Calculated properties

Q: What does PBE give for the (11-20) surface of GaAlN2 [P3m1] (9.5 Å film)?
A: The IP is 5.80 eV.

Q: What does PBE give for a two-dimensional crystal of monoclinic WMoO6 [Pm] (1L)?
A: The calculated band-gap energy is 1.03 eV.

Task: estimate the PBE+D3(BJ) result for a two-dimensional crystal of hexagonal InGaTe2 [P6_3mc] (1L).
Answer: directionally averaged hole effective mass (harmonic mean) 0.242 m_0

Task: estimate the PBE result for orthorhombic YAlIn2N4 [Cmmm].
Answer: average distance from In to its 6 nearest neighbors 2.314 Å

Task: estimate the AM05 result for the neutral Vac_N defect (next to 4 Hf and 2 Ti) in tetragonal TiHfCN [I-4m2] (supercell size: 32 atoms).
Answer: electronic DOS in a window of about ±0.4 eV centered on the Fermi energy 0.299 states/eV per atom

Task: estimate the r²SCAN result for tetragonal CaLaAlO4 [I4mm].
Answer: length of lattice vector a 3.703 Å, cell length c 12.33 Å, density ρ 5.304 g/cm³, average nearest-neighbor distance ⟨d_NN⟩ 2.056 Å and min. internuclear distance 1.857 Å

Q: What does HSE06+D3(BJ)-ATM give for MgZnO2 [P3m1]?
A: The calculated maximum gap around the Fermi energy is 4.135 eV and the calculated energy of the lowest unoccupied state relative to the highest occupied state is 4.135 eV.
Measurements on Mg0.5Zn0.5O (alloy) find a band gap of 4.5 eV (film).

Task: estimate the PBEsol result for a substitutional vanadium impurity at the chromium site in orthorhombic CrMnSb2 [Pnnm] (dopant: V, 12.5%) (remark: doubtful: the average over energy may be far from the value at the Fermi level itself, and can even change the other way).
Answer: spin polarisation of the electronic states near the Fermi level -4.48 %

Q: What does PBE give for the orthorhombic WP2 (010) surface [Cmc2_1] (thickness t = 5.6 Å)?
A: The electronic DOS in a window of about ±0.2 eV centered on the Fermi energy is 0.779 states/eV per atom.

Task: estimate the LDA (VWN) result for orthorhombic CdAlInO4 [Imma] (remark: doubtful: it includes the strain energy of another functional's geometry).
Answer: enthalpy of mixing ΔH_mix from the Fd-3m end members CdIn2O4 and CdAl2O4 32.04 meV per atom

Q: What does r²SCAN give for tetragonal Rb2ClI [P4/mmm] (remark: doubtful)?
A: The directionally averaged hole effective mass (harmonic mean) is 0.975 m_0.

Q: What does r²SCAN give for triclinic Sn2SeS3 [P1] (remark: doubtful)?
A: The directionally averaged hole effective mass (harmonic mean) is 0.669 m_0.

Q: What does r²SCAN give for the trigonal Te (0001) surface [P3_121] (thickness t = 6.0 Å)?
A: The γ_surf is 0.29 J m⁻².

Task: estimate the PBE result for the orthorhombic HfTiSi2 (100) surface [Pmn2_1] (thickness t = 7.4 Å).
Answer: electronic DOS in a window of about ±0.2 eV centered on the Fermi energy 0.609 states/eV per atom

Task: estimate the PBE result for a two-dimensional crystal of In4Ga4SeS3Te4.
Answer: enthalpy of formation -0.45 eV/atom

Task: estimate the PBE result for rock-salt GeS [Fm-3m].
Answer: volume per atom 20.1 Å^3/atom
As measured, GeS (Pnma) has a volume of 20.54 Å³/atom (diffraction).

Q: What does PW91 give for a (10-10)-oriented film of InAs (thickness ≈ 8 Å, Sb substituted for the outermost As)?
A: The IP is 4.29 eV.

Task: estimate the r2SCAN+rVV10 result for the neutral Vac_Hf defect (14-fold site) in orthorhombic Hf3ZnN [Cmcm] (30-atom cell, μ_i = μ_i(pure element)).
Answer: ΔE_f 3.80 eV

Q: What does PBE+D3(BJ) give for the (100) surface of ε-Ag3Sn [Pmmn] (12.2 Å film)?
A: The electron work function is 4.42 eV.

Task: estimate the PBEsol result for the neutral Sn_Se defect (next to 1 Ge and 2 Sn) in a sheet of Sn2GeSe6 (supercell size: 27 atoms) (remark: doubtful).
Answer: IP 4.97 eV

Q: What does PBEsol+D3 give for a two-dimensional crystal of Janus SnSSe [P3m1] (2 ML) (remark: doubtful)?
A: The electron affinity (EA) is 5.94 eV.

Q: What does r²SCAN give for InSn3 [I4/mmm] (remark: doubtful: it includes the strain energy of another functional's geometry)?
A: The enthalpy of formation is 0.18 eV/atom.

Task: estimate the PBE+D3(BJ) result for a two-dimensional crystal of trigonal Nb3Cl8 [P-3m1] (1L).
Answer: enthalpy of formation -1.33 eV/atom

Task: estimate the PBEsol result for orthorhombic EuPtAl2Ga [Fmm2].
Answer: length of lattice vector a 5.944 Å, unit-cell parameter b 5.947 Å, cell length c 10.86 Å, density ρ 8.143 g/cm³, average nearest-neighbor distance ⟨d_NN⟩ 2.616 Å and average distance from Ga to its 4 nearest neighbors 2.615 Å